First-principles data

## AlAuY [Pnma], (001) surface, top layer Y, then Au
r²SCAN results
electron work function: 3.23 eV

## MgAlON [Pca21], (010) surface, ending in MgO over AlN
r²SCAN results
surface energy σ: 1.44 J m⁻²

## monoclinic gadolinium(III) oxide [C2/m]
r²SCAN results
V/N: 14.5 Å³ per atom
experiment: Gd2O3 (Ia-3): volume 15.70 Å³/atom (diffraction)

## Sn2Ca3O7 [Cmc2_1], (110) surface, top layer O (out of CaO), then Ca (out of CaO) and SnO2, from the bulk band edges
r²SCAN results
CBM depth below vacuum: 2.87 eV

## CaMg2Rh [Pnma], (100) surface, ending in Ca over Rh
r²SCAN results
surface energy σ: 1.13 J m⁻²

## BiAsSe [Pnma], (210) surface, top layer BiAsSe, then BiAsSe
r2SCAN+rVV10 results
electron work function: 3.84 eV

## berthierite (FeSb2S4), (001) surface, top layer S, then S and Fe, from the bulk band edges
HSE06 results
CBM depth below vacuum: 4.50 eV

## tetragonal strontium zirconium oxide [I4/mcm]
r²SCAN results
V/N: 13.9 Å³ per atom
experiment: SrZrO3 (Pnma): volume 13.79 Å³/atom (diffraction)

## In0.625Rh0.375N [P6_3mc], chemically disordered alloy
r²SCAN results
remark: The cell didn't keep the structure that is given, since its atoms lie 0.29 Å (rms) from their sites, so its values are those of a distorted form
formation energy: 0.31 eV/atom

## cubic Laves phase LuAl2 [Fd-3m], (100) surface, ending in half a plane of Lu over 2 Al
r²SCAN results
direction-averaged surface stress (tensile positive): 1.1 N/m

## Zr(HPO3)2 [P-3m1]
r2SCAN+rVV10 results
exfoliation energy normalised by in-plane area: 17.4 meV/Å²
exfoliation energy E_exf: 41 meV per atom
monolayer ionization energy: 6.91 eV
E_vac − E_CBM (monolayer): 1.94 eV
layer thickness z_max − z_min from atomic coordinates: 6.06 Å

## Cu2InAlS4 [I-42m], Sn on In's site
HSE06 results
(1+/0) CTL above the VBM: 1.10 eV
(1+/0) CTL below the CBM: 0.66 eV
(0/1-) CTL above the VBM: 1.36 eV
(0/1-) CTL below the CBM: 0.40 eV